Simulation summary

Formula	Space group	System	Method	Remark	Result	expt.
rhombohedral As₂K₄Zn (11-20) surface	R-3m, rhombohedral	5.7 Å slab	PBE0@PBE	-	conduction band minimum below the vacuum level 1.18 eV	-
FePtNi	P3m1	-	EAM (force field)	-	minimum optical phonon frequency ω_min at the Γ point (imaginary modes negative) 74.36 cm^-1	-
trigonal C₄Ge₂Si₅Sn	P3m1, trigonal	-	PBEsol	-	DOS near E_F (about ±0.4 eV) 0.159 states/eV per atom	-
rhombohedral CoNiSi₄	R-3m, rhombohedral	As incorporated on the Si sublattice (4-fold site), 1 of 16 replaced	PET-OMAD-S (machine-learned potential)	-	substitution energy E_sub 1.02 eV	-
SiAs (silicon arsenide)	-	sheet	r2SCAN	-	ionization potential 5.74 eV	-
orthorhombic NbSi₈TaTi₂	C222, orthorhombic	-	PBE	doubtful: it includes the strain energy of another functional's geometry	enthalpy of mixing ΔH_mix from the F222 end members TiNbSi₄ and TiTaSi₄ -0.050 meV/atom	-
PtNiGeSi	Pmn21	(010) surface, 10.8 Å film	PET-OMat-S (machine-learned potential)	-	E_surf 1.28 J m-2	-
triclinic Al₃As₆Ga₂In	P1, triclinic	Sb incorporated on the As sublattice (site 4 of 6), 1 of 12 replaced	mBJ	-	computed width of the largest electronic gap close to E_F 1.294 eV; computed energy of the lowest unoccupied state relative to the highest occupied state 1.294 eV	-
triclinic Au₂Cl₅IRb₂	P1, triclinic	-	PBEsol	-	computed E_gap 0.39 eV	-
InGaNAs	R3m	-	PBE	-	computed E_gap 0.00 eV	-
hcp rhodium metal (11-20) surface	-	5.5 Å slab	LDA	doubtful: it includes the strain energy of another functional's geometry	E_surf 3.09 J m-2	-
CoNi4	C2/m	(001) surface, 5.2 Å film	PET-OMat-S (machine-learned potential)	-	E_surf 2.44 J m-2	-
rhombohedral HgS₂Zn (11-20) surface	R3m, rhombohedral	4.0 Å slab	HSE06@PBE	-	conduction band minimum below the vacuum level 3.75 eV	-
orthorhombic CoMnP (010) surface	Pnma, orthorhombic	5.1 Å slab	PBEsol	-	E_surf 2.53 J m-2	-
rhombohedral AlAs₆Ga₅	R3, rhombohedral	neutral As vacancy defect (site 4 of 4), 48-atom host supercell, chemical potentials taken from the elemental phases	PET-OMat-S (machine-learned potential)	-	formation energy E_f 2.93 eV	-
monoclinic GeMg₂O₄Sn	Pm, monoclinic	-	SevenNet-l3i5 (machine-learned potential)	-	atomic volume 15.9 Å3/atom	-
trigonal Al₃AsSb₂ (11-20) surface	P3m1, trigonal	8.5 Å slab	HSE06	-	ionization potential 5.43 eV	-
tetragonal AuPS₄ (100) surface	I-4, tetragonal	16.4 Å slab	r2SCAN	-	ionization potential 5.92 eV	-
NbWO4	Cmmm	(100) surface, 3.5 Å film	PET-MAD-S 1.6 (machine-learned potential)	-	E_surf 1.66 J m-2	-
gamma-nickel	-	-	PW91	-	DOS near E_F (about ±0.4 eV) 1.464 states/eV per atom; spin polarisation in the vicinity of the Fermi level -70.14 %; maximum atom-resolved spin moment 0.644 Bohr magnetons	ordered moment 0.6 μB (for Ni, reduced to saturation at 0 K)
Hf2ZrTiS8	-	neutral S vacancy (next to 1 Hf and 2 Ti) in a sheet, 36-atom cell, from the pure elements	r2SCAN	doubtful: it includes the strain energy of another functional's geometry	formation energy E_f 2.29 eV	-
monoclinic CuNi (100) surface	C2/m, monoclinic	8.1 Å slab	PBEsol	-	DOS near E_F (about ±0.2 eV) 1.171 states/eV per atom; spin polarisation in the vicinity of the Fermi level -62.80 %; maximum atom-resolved spin moment 0.420 Bohr magnetons	-
trigonal As₂CaV₂	P-3m1, trigonal	-	PBE	-	minimum optical phonon frequency ω_min at the Γ point (imaginary modes negative) 94.89 cm^-1	-
monoclinic Mo₂S₈SnTi	C2/m, monoclinic	-	GFN1-xTB (tight binding)	-	atomic volume 19.4 Å3/atom	-
KCNS	Pbcm	(010) surface, 16.4 Å film	HSE06@PBE	-	computed E_gap 5.34 eV	-
trigonal PdSeTe (11-20) surface	P3m1, trigonal	9.8 Å slab	PET-OMAD-S (machine-learned potential)	-	E_surf 0.76 J m-2	-
hexagonal AuCo₃Th₂	P-6m2, hexagonal	-	PBEsol	-	formation energy per atom -0.20 eV per atom	-
tetragonal NbO₈ScSi₂	I-4m2, tetragonal	Ta incorporated on the Nb sublattice, 1 of 4 replaced	HSE06	-	computed width of the largest electronic gap close to E_F 4.497 eV; computed energy of the lowest unoccupied state relative to the highest occupied state 4.497 eV	-
monoclinic Ge₄Si (100) surface	C2/m, monoclinic	H-passivated thin film, t = 5.7 Å	HSE06@PBE	-	ionization potential 5.41 eV	-
tetragonal CdMgTe₂ (110) surface	I-42d, tetragonal	4.6 Å slab	PBEsol	-	conduction band minimum below the vacuum level 3.29 eV	-
trigonal Hf₄S₂Se₈Ti	P3m1, trigonal	neutral Ti on the Hf site (site 1 of 4), 45-atom host supercell, chemical potentials taken from the elemental phases	PBE	doubtful: it includes the strain energy of another functional's geometry	formation energy E_f 0.77 eV	-
LaYGa2O6	I-42m	-	PBEsol	-	formation energy per atom -2.77 eV per atom	-